Volume, by material and method

Sr5(PO4)3F (P63/m)
- calculated, r2SCAN: 14.23 Å³/atom
- lab: 14.05 Å³/atom (diffraction)

Cd2GeO4 (Pnma)
- calculated, r²SCAN+rVV10: 15.76 Å³/atom
- lab: 13.54 Å³/atom (diffraction)

BaLu2CuO5 (Pnma)
- calculated, r²SCAN+U: 13.14 Å³/atom
- calculated, r2SCAN: 13.12 Å³/atom
- lab: 13.18 Å³/atom (diffraction)

ZnS polytype 54R
- calculated, r2SCAN: 19.58 Å³/atom
- lab: 19.78 Å³/atom (diffraction)

Sr3GaN3 (P63/m)
- calculated, PBE: 19.51 Å³/atom
- calculated, PBEsol: 18.78 Å³/atom
- calculated, r2SCAN: 19.17 Å³/atom
- calculated, PBE+D3(BJ): 18.98 Å³/atom
- calculated, HSE06: 19.11 Å³/atom
- lab: 19.25 Å³/atom (235 K, diffraction)

TbMg2 (P63/mmc)
- calculated, r2SCAN: 25.98 Å³/atom
- calculated, PBE: 26.1 Å³/atom
- lab: 26.26 Å³/atom (diffraction)

Re2Sb4O13 (P-1)
- calculated, r²SCAN+rVV10: 15.55 Å³/atom
- lab: 15.76 Å³/atom (295 K, diffraction)

RbPb (I41/acd)
- calculated, r2SCAN: 44.25 Å³/atom
- calculated, r²SCAN+rVV10: 42.55 Å³/atom
- lab: 42.93 Å³/atom (295 K, diffraction)

La8Ni4Br7 (C2/m)
- calculated, r2SCAN: 27.75 Å³/atom
- lab: 27.15 Å³/atom (293 K, diffraction)

C20H14Cl6Hg3N4 (P-1)
- calculated, r²SCAN+rVV10: 13.25 Å³/atom
- lab: 13.84 Å³/atom (293 K, diffraction)

SrFeF5 (P21/c)
- calculated, r²SCAN+U: 13.39 Å³/atom
- lab: 13.46 Å³/atom (diffraction)

C5H10N2F2 (C2/c)
- calculated, r²SCAN+rVV10: 8.02 Å³/atom
- lab: 8.59 Å³/atom (100 K, diffraction)